ordered Mg0.25Hg0.75Te in No. 215 | r2SCAN0 | volume: 34.3 Å³ per atom
C12H12Cl4AgN2 in No. 2 | N12 (remark: doubtful: a missing or small moment may come from starting with too little spin, or none) | density of states within about 0.4 eV of the Fermi level: 0.083 states/eV per atom
MgLa3Ru in No. 221, -0.5% biaxial strain in the (001) plane | AM05 | volume: 32.8 Å³ per atom
InBi2 in No. 191 | r²SCAN | volume: 31.3 Å³ per atom
C20H16Br2 in No. 2, +1.6% biaxial strain in the (001) plane | rVV10 | hole mass (harmonic mean over directions): 3.923 m_e | energy relative to the unstrained cell: 0.316 meV/atom | mean in-plane stress, positive in tension: 0.317 GPa
ZnRhSi2 in No. 59 | PBEsol | elastic Debye temperature: 344.6 K
ZrRuCoGe in No. 216 | PET-OMat-S (machine-learned potential) | formation energy: -0.44 eV per atom
ordered Sn0.5Ge0.5Si2N4 in No. 82 | PET-OMat-S (machine-learned potential) (remark: without LO-TO splitting) | highest zone-center phonon frequency: 934 cm⁻¹
MgSiO3 in No. 61 | r²SCAN (remark: without LO-TO splitting) | highest zone-center phonon frequency: 1151 cm⁻¹ [expt.: highest zone-centre phonon = 1152 cm⁻¹ (60 K, polarised infrared reflectance)]
C3H5ClN2O in No. 14 | r2SCAN+rVV10 | formation energy: -0.26 eV per atom
Rh8Ni in No. 139 | r²SCAN | density of states within about 0.2 eV of the Fermi level: 1.470 states/eV per atom
PuGa in P4/mmm | v2-sregTM (remark: not the ground state) | density of states within about 0.2 eV of the Fermi level: 1.808 states/eV per atom | mean Fermi velocity: 2.169 10⁵ m/s | spin polarisation near the Fermi level: 70.42 % | largest spin moment on one atom: 5.323 μB